DFT results

La12Co6Bi [Im-3, #204] by r2SCAN => volume 28.2 Å³ per atom
ordered BaGe0.5Si0.5 [Amm2, #38] by r2SCAN => unscreened plasma energy of free electrons 1.69 eV, least unscreened plasma energy over polarisations 0.98 eV, lowest plasmon 10.40 eV, sunlight absorbed by an opaque piece 60 %, daylight through a 10 nm film 35 %, width of hyperbolic range 0.00 eV
Ac3ZnFe2O9 [P-3m1] by r2SCAN+U => resistivity times mean free path along worst axis 54.3 ×10⁻¹⁶ Ω m², spin polarisation of current 100 %
MnPd2Ag [I4/mmm, #139] by r2SCAN => mean Bader basin volume (Mn) 11.5 Å³, mean Bader basin volume (Pd) 17.4 Å³, mean Bader basin volume (Ag) 15.9 Å³
Sr6N3H2Cl [P-3m1] by r2SCAN => hole mass (in the ab plane) 12 m_e
CaBeB2O5 [P21/c, #14] by r2SCAN => electron density of states mass 0.92 m_e, effective density of conduction states at 300 K 2.2e+19 per cm³, distance to the next conduction band 0.00 eV, hole mass 7.3 m_e, hole density of states mass 11 m_e, effective density of valence states at 300 K 9e+20 per cm³
Cs2Li2TeSe [P4mm] by r2SCAN+rVV10 => electron density of states mass 1.6 m_e, effective density of conduction states at 300 K 5.2e+19 per cm³, distance to the next conduction band 0.35 eV, hole mass 1.2 m_e, hole density of states mass 2.2 m_e, effective density of valence states at 300 K 8.1e+19 per cm³
BaCu4Si2 [I4/mcm, #140] by r2SCAN => quadrupole coupling size (Cu) 13.0 MHz, highest NQR line (Cu) 6.50 MHz, field gradient Vzz (Si) 3.29 ×10²¹ V/m², field gradient's asymmetry (Si) 0.86
ScGaAl [Pnma, #62] by r2SCAN => bulk modulus 92 GPa
AgCrSe2 [R-3m, #166] by r2SCAN => hole mass (in the ab plane) 0.80 m_e, hole mass (along c) 1.3 m_e
C6H9BrN2O6P2 [P-1, #2] by r2SCAN+rVV10 => volume 10.7 Å³ per atom; vs lab value: volume = 10.99 Å³/atom (100 K, diffraction)
SrAg2GaSn [I4mm, #107] by r2SCAN => density 6.91 g/cm³, hydrostatic bulk modulus 60.0 GPa
YPt2Si [Pnma] by r2SCAN => states at the Fermi level 0.37 per eV per atom
Ba3Al2Ge2 [C2/m, #12] by r2SCAN => states at the Fermi level 0.48 per eV per atom
Sc6Sn2P [P-62m, #189] by r2SCAN => unscreened plasma energy of free electrons 2.13 eV, least unscreened plasma energy over polarisations 1.69 eV, lowest plasmon 15.06 eV, sunlight absorbed by an opaque piece 51 %, daylight through a 10 nm film 32 %, width of hyperbolic range 0.00 eV
TmAlGe [Cmcm] by r2SCAN => elastic constant (C44) 56.6 GPa, elastic constant (C55) 49.3 GPa, elastic constant (C66) 87.4 GPa